DFT results

Zr2RuC in No. 194 by DFT (PBEsol) → bulk modulus B0 189 GPa
SnGeO4 in Cmmm by DFT (PBEsol) → bulk modulus B0 211 GPa
ε-TiH2 in No. 139, P = 12 GPa by DFT (PBEsol) → bulk modulus B0 196 GPa [experimental value: TiH2 (I4/mmm): bulk modulus = 146 GPa (powder, synchrotron X-ray diffraction in a diamond anvil cell to 34 GPa)]
Sc2AlN3 in No. 71 by DFT (PBEsol) → bulk modulus B0 222 GPa
hcp Li in P63/mmc by DFT (PBE) → bulk modulus B0 14 GPa [experimental value: Li (Im-3m): bulk modulus = 11.1 GPa (polycrystal, 295 K, ultrasonic pulse-echo)]
CdHgSeTe in No. 156 by DFT-LDA → bulk modulus B0 54 GPa
Mg2Si in Fm-3m by DFT (PBEsol) → bulk modulus B0 57 GPa [experimental value: bulk modulus = 55 GPa]
B2 MoW by DFT (PBEsol) → bulk modulus B0 304 GPa
BaCd2Sb2 in No. 164 by DFT (PBEsol) → bulk modulus B0 41 GPa
ScAl2GaN4 in R-3m by PET-OMAD-S+D3(BJ) (machine-learned potential) → bulk modulus B0 237 GPa
MgSnP in No. 129 by DFT (PBEsol) → bulk modulus B0 59 GPa
NiCuAl in No. 156 by r2SCAN meta-GGA → bulk modulus B0 152 GPa